Task: estimate the r²SCAN result for MoRhTaTi (P4mm, tetragonal).
Answer: D_calc 11.27 g/cm³, mean NN distance 2.722 angstrom, cell length a 3.168 angstrom, c-axis lattice parameter 6.278 angstrom and Ti-site bond length averaged over the 14 nearest neighbours 2.912 angstrom

Task: estimate the DFT-LDA result for SrPb2SiCl2 (C2/m).
Answer: V/N 29.0 Å3/atom

Task: estimate the HSE result for SeO2 (Fdd2).
Answer: calculated E_g^dir 4.755 eV

Q: What does MACE-MPA-0 (machine-learned potential) give for AuBa2P (Fm-3m, cubic)?
A: The modulus of rigidity (Hill average) is 15.87 GPa, the Young's modulus (Voigt–Reuss–Hill average) is 40.55 GPa, the elastic stiffness constant C11 is 58.57 GPa, the elastic stiffness constant C12 is 16.28 GPa, the elastic stiffness constant C44 is 13.08 GPa and the Hill-averaged Poisson ratio is 0.278.

Q: What does GGA-PBEsol give for H4LaLu (P4/mmm, tetragonal) ((1,1) superlattice)?
A: The product of resistivity and electron mean free path, averaged over directions is 16.71 10⁻¹⁶ Ω m², the basal-plane resistivity scaling figure of merit (ρ_0λ) is 16.55 10⁻¹⁶ Ω m², the ρ × λ parallel to the c axis is 17.03 10⁻¹⁶ Ω m², the Hill-averaged Poisson ratio is 0.260, the aggregate compressional wave velocity V_P is 4.410 km s⁻¹ and the polycrystalline transverse sound velocity is 2.510 km s⁻¹.

Q: What does HSE12 give for AuNbTa (P4/nmm, tetragonal)?
A: The electronic density of states near the Fermi level (within about 0.2 eV) is 0.484 states/eV per atom.

Q: What does HSE give for CSi (C2/m, monoclinic) (uniaxially strained by -1.2% along [100])?
A: The V/N is 10.6 Å3/atom.
Measurements on unstrained CSi (R3m) find a volume of 10.33 Å³/atom (diffraction).

Q: What does r²SCAN+rVV10 give for FeRuSnZr (F-43m, cubic) (uniaxially strained by +0.8% along [110])?
A: The calculated E_g^dir is 0.266 eV.

Q: What does rigid-ion Morse (force field) give for ordered Mg0.25Zn0.75O (Cmmm, orthorhombic) (uniaxially strained by -2.4% along [100])?
A: The V/N is 9.1 Å3/atom.

Q: What does r²SCAN give for La2Mg2Pd (I4/mmm, tetragonal) (remark: without LO-TO splitting)?
A: The highest Γ-point phonon frequency is 219 cm-1.

Q: What does HISS give for NaO4Se (P-1, triclinic) (remark: doubtful)?
A: The m_h* (harmonic average over directions) is 6.536 m₀.

Q: What does HSE give for V5Si (Cmmm)?
A: The V/N is 12.8 Å3/atom.

Q: What does GGA-PBEsol give for InGa3As2Sb2 (R3m) (-3% biaxial strain in the (11-20) plane)?
A: The minimum optical phonon frequency ω_min at the Γ point (imaginary modes negative) is 23.99 cm-1.

Task: estimate the rVV10 result for Ge2In2Te5 (P-3m1, trigonal).
Answer: calculated VBM–CBM gap 0.00 eV

Q: What does HSE give for CuNb5 (P4/mmm, tetragonal)?
A: The formation enthalpy is 0.06 eV/atom.

Task: estimate the GGA-PBEsol result for LiHfPtTl (F-43m).
Answer: V/N 17.0 Å3/atom